Calculated properties

compound; symmetry; case; functional; cell volume per atom [Å³/atom]; experimental value
klockmannite CuSe; P63/mmc; at 2.5 GPa; PBEsol; 18.9; CuSe (P63/mmc) at ambient pressure: volume = 19.31 Å³/atom (diffraction)
cubic Rb₂SiF₆; Fm3̄m, cubic; -; r²SCAN; 16.5; -
niobium palladium germanide NbPdGe; P4/nmm, tetragonal; -; PBEsol; 16.3; -
InGa₂PAs₂; P3m1, trigonal; -; PBEsol; 23.6; -
CdHgAsI; R3m; -2% biaxial strain in the (0001) plane; LDA; 30.8; -
platinum selenide PtSe; Fm3̄m, cubic; -; PET-MAD-S 1.6 (machine-learned potential); 18.3; -
MoSi2-type Au₂Al; -; -; PET-OMat-S (machine-learned potential); 16.7; -
TiNbRu2; P4/mmm; -; AM05; 14.7; -
lithium sodium silver selenide Li₂Na₃Ag₃Se₄; Cm, monoclinic; -; MACE-MPA-0 (machine-learned potential); 24.2; -
Ni₃Ge₃Si₄; Im3̄m, cubic; -; PBE; 14.4; -
Mg₈S₇Se; P3m1, trigonal; -; LDA; 22.2; -
cubic GeTe; Fm-3m; -; r²SCAN; 26.6; volume = 27.16 Å³/atom (diffraction)
zinc nickel oxide ZnNi₂O₄; Fd3̄m, cubic; biaxially strained by +2.4% in the (111) plane; PBE; 10.4; -
indium gallium aluminum oxide InGa₂AlO₆; R3, rhombohedral; +1.5% [0001] uniaxial strain; PBEsol; 10.2; -
indium gallium aluminum nitride In₂Ga₃Al₃N₈; Pm, monoclinic; -; PET-OMAD-S (machine-learned potential); 12.0; -
B₃P₂As; Cmc2₁, orthorhombic; -; r²SCAN; 12.3; -
yttrium tantalum oxide YTaO₄; Pmn2₁, orthorhombic; -; PBE; 22.0; YTaO4 (P2/c): volume = 12.21 Å³/atom (diffraction)
BaCaSn2O6; P4/mmm; -; PBE; 14.1; -
potassium lanthanum tin oxide KLaSn₂O₆; Fm3̄m, cubic; -; PBEsol+D3; 13.5; -
sphalerite (ZnS); -; -; PBE; 20.2; volume = 19.84 Å³/atom (diffraction)
CdZn2Te3; P3m1; -; bond-order (force field); 29.5; -
GeTi₃O₈; P312, trigonal; -; PBEsol; 23.1; -
Ca₃In intermetallic; Fm3̄m, cubic; -; revTPSS; 32.1; -
CoPt; Pm-3m; -; SCAN; 13.5; CoPt (P4/mmm): volume = 13.34 Å³/atom (diffraction)